Calculated properties

PBEsol+D3(BJ) run on orthorhombic barium lead tin oxide BaPbSn2O6 (No. 38) finished: calculated min. direct gap = 1.669 eV
PBE+D3(BJ) run on rhombohedral InSbSe2Te (No. 160), constrained to the BiSbSe2Te lattice finished: wavenumber of the lowest-lying optical phonon at the Brillouin zone centre (negative if imaginary) = 37.41 cm⁻¹
r²SCAN run on tetragonal scandium manganese fluoride ScMn2F8 (No. 121) finished: net spin moment = 0.82 μB per atom
PET-OMat-S (machine-learned potential) run on CeNiSn (Pnma), started as Pna21 finished: volume per atom = 21.4 Å³/atom [expt.: volume 21.77 Å³/atom (diffraction)]
revPBE run on L12-ordered Fe3Pt finished: E_f = -0.09 eV atom⁻¹
GFN1-xTB (tight binding) run on SnSi2 (P3m1) finished: volume per atom = 25.2 Å³/atom
r2SCAN+rVV10 run on 1T-tantalum disulfide, under 2 GPa pressure finished: volume per atom = 18.7 Å³/atom [expt.: TaS2 (Fmm2) at ambient pressure: volume 35.06 Å³/atom (diffraction)]
SevenNet-0 (machine-learned potential) run on tetragonal potassium silver oxide KAgO (No. 139) finished: E_f = -0.84 eV atom⁻¹
LDA+U run on orthorhombic ordered GeHf0.5Ti0.5O3 (No. 38) finished: hole effective mass (harmonic mean over directions) = 0.696 m₀
r²SCAN run on orthorhombic PtSi (Pnma) finished: volume per atom = 15.1 Å³/atom [expt.: volume 14.79 Å³/atom (diffraction)]
MACE-MPA-0 (machine-learned potential) run on monoclinic SnSi4C (No. 8) finished: E_f = 0.34 eV atom⁻¹
HSE03 run on trigonal Cd3S2Te (No. 164) finished: calculated band gap = 0.00 eV
MACE-MPA-0 (machine-learned potential) run on LaScAl2O6 (I-42m), at 1.5 GPa finished: volume per atom = 10.4 Å³/atom
GGA-PBE run on Mo2C (Pbcn) (remark: doubtful: it includes the strain energy of another functional's geometry) finished: E_f = -0.18 eV atom⁻¹ [expt.: formation enthalpy -52.3 kJ/mol (orthorhombic, 298 K)]
GGA-PBE run on CrSi2 (P6422), -1.2% uniaxial strain along [0001] finished: hole effective mass (harmonic mean over directions) = 1.087 m₀, ΔE vs. the undeformed cell = 2.080 meV/atom, σ_uniaxial (tensile > 0) = -4.564 GPa [expt.: unstrained CrSi2 (C40, P6222): hole mass 5 m_e (density-of-states, approximate)]
r²SCAN run on Au3Mg (Pm-3m) finished: volume per atom = 17.3 Å³/atom [expt.: Au3Mg (Cmcm): volume 16.92 Å³/atom (diffraction)]
PBE+D3(BJ) run on trigonal tin platinum sulfide SnPt2S6 (No. 162), biaxial ε∥ = +1%, (0001) plane (remark: doubtful) finished: mean clamped-ion dielectric constant = 11.48, static refractive index n(0) averaged over directions = 3.388
HSEsol run on trigonal copper scandium gallium oxide Cu2ScGaO4 (No. 164) finished: calculated min. direct gap = 3.280 eV
LDA run on tetragonal thorium osmium silicide ThOs2Si2 (No. 139), uniaxial strain ε = +1.5% along [001] finished: electronic DOS in a window of about ±0.2 eV centered on the Fermi energy = 0.544 states/eV per atom
LDA run on rhombohedral ordered Mg0.2Zn0.8O (No. 160), biaxial ε∥ = +1%, (0001) plane finished: average electron effective mass = 0.16 m₀
WC run on CuH (P63mc), +2% biaxial strain in the (10-10) plane, other dimensions held finished: calculated band gap = 0.47 eV
PBE+U run on monoclinic sodium manganese molybdenum oxide NaMnMo2O8 (No. 15) finished: volume per atom = 12.1 Å³/atom
PBE+rVV10L run on monoclinic Ag-Pd-Ni-Sn compound Ag4PdNiSn2 (No. 6), biaxial ε∥ = +2%, (001) plane finished: calculated band gap = 0.00 eV
GGA-PBE run on rhombohedral copper manganese selenide CuMnSe2 (No. 166) finished: E_f = -0.26 eV atom⁻¹